Q: What does GGA-PBE give for GaAlP2 (P3m1) (at 0.5 GPa)?
A: The lattice constant a is 3.876 Å, the lattice constant c is 6.377 Å, the density is 3.176 g/cm³, the mean distance to the nearest neighbour is 2.376 Å, the shortest distance from Al to its first shell of neighbours is 2.373 Å and the longest distance from Al to its first shell of neighbours is 2.387 Å.

Task: estimate the GFN1-xTB (tight binding) result for zinc-blende InP (F-43m) (-0.75% uniaxial strain along [110]).
Answer: volume 27 Å³ per atom
In experiments on unstrained InP (F-43m), the volume is 25.03 Å³/atom (diffraction).

Task: estimate the GGA-PBEsol result for VSiC2 (P63mc, #186).
Answer: volume 11 Å³ per atom

Q: What does r2SCAN meta-GGA give for TiSiC2 (P3m1, #156) (remark: doubtful)?
A: The mean electron mass is 0.92 electron masses.

Task: estimate the GGA-PBE result for ordered Ge0.25Si0.75 (R3m, #160) (+4.5% biaxial strain in (0001), no Poisson relaxation) (remark: without LO-TO splitting).
Answer: top optical phonon 448 cm⁻¹
Experimentally, Ge0.25Si0.75 (diamond-type random alloy, Fd-3m) has a highest zone-centre phonon of 502 cm⁻¹ (film, 300 K, Raman scattering).

Q: What does PET-OMAD-S (machine-learned potential) give for Nb5Al2C3 (R-3m) (+0.75% biaxial strain in the (0001) plane)?
A: The volume is 14 Å³ per atom.

Q: What does WC give for Cs2TaNbO6 (P4/mmm)?
A: The mean electron mass is 0.40 electron masses.

Task: estimate the r2SCAN meta-GGA result for MgCdZnO3 (P3m1, #156).
Answer: bulk modulus 122 GPa

Q: What does PBE0 give for Zn7SSe6 (Imm2, #44)?
A: The calculated band gap is 3.2 eV.

Q: What does rev-vdW-DF2 give for FeBN2 (P-3m1, #164) (under 2 GPa)?
A: The density of states within about 0.2 eV of the Fermi level is 0.448 states/eV per atom.

Q: What does GGA-PBE give for Sn2HfGeN4 (Cm) (+1.5% uniaxial strain along [100])?
A: The hole mass (harmonic mean over directions) is 0.593 m_e, the energy relative to the unstrained cell is 1.475 meV/atom and the uniaxial stress, positive in tension is 2.102 GPa.

Q: What does r2SCAN meta-GGA give for Cd2Bi2S4IBr (Cm) (+3.6% biaxial strain in the (001) plane, other dimensions held)?
A: The mean distance to the nearest neighbour is 2.654 Å, the shortest distance from Cd to its first shell of neighbours is 2.571 Å and the longest distance from Cd to its first shell of neighbours is 2.995 Å.

Q: What does HSEsol give for CSiO4 (I-4, #82)?
A: The calculated band gap is 8.8 eV.

Task: estimate the SevenNet-0 (machine-learned potential) result for ScAlO3 (R3).
Answer: lowest optical phonon at the zone centre (negative if imaginary) 186.6 cm⁻¹

Task: estimate the PET-MAD-S 1.6 (machine-learned potential) result for Cd5HgS3Te3 (P3m1).
Answer: shear modulus (Hill average) 12.06 GPa, Young's modulus (Hill average) 33.23 GPa, elastic constant C11 64.56 GPa, elastic constant C12 36.28 GPa, elastic constant C13 32.07 GPa and elastic constant C33 75.91 GPa

Q: What does GGA-PBE give for Ta2Si3C5 (P3m1)?
A: The volume is 12 Å³ per atom.

Task: estimate the r2SCAN meta-GGA result for H2HgSnO4 (Pmc21, #26).
Answer: energy of formation -1.1 eV per atom

Q: What does PET-OMat-S (machine-learned potential) give for L11 PtPd (R-3m) (-3% biaxial strain in the (0001) plane, other dimensions held)?
A: The energy relative to the unstrained cell is 46.47 meV/atom and the mean in-plane stress, positive in tension is -17.53 GPa.

Task: estimate the GGA-PBE result for MgCdSTe (R3m) (+1% biaxial strain in the (11-20) plane) (remark: doubtful).
Answer: static permittivity 10

Task: estimate the rSCAN result for Ru3WO8 (R-3, #148).
Answer: density of states within about 0.4 eV of the Fermi level 0.583 states/eV per atom

Q: What does r2SCAN meta-GGA give for TaV2MoCN3 (P3m1, #156) ((0001) plane strained biaxially by +1.2%)?
A: The volume is 10 Å³ per atom.

Q: What does r2SCAN meta-GGA give for Cs3BiCl6 (Fm-3m, #225)?
A: The volume is 42 Å³ per atom.
In the lab, Cs3BiCl6 (C2/c) shows a volume of 36.04 Å³/atom (diffraction).

Task: estimate the PBE+D3 result for Ag2PbAsI (P3m1, #156) ((0001) plane strained biaxially by +1.5%).
Answer: energy relative to the unstrained cell 1.973 meV/atom and mean in-plane stress, positive in tension 0.764 GPa

Task: estimate the PET-OMat-S (machine-learned potential) result for TaMnP (P4/nmm) (remark: without LO-TO splitting).
Answer: top optical phonon 393 cm⁻¹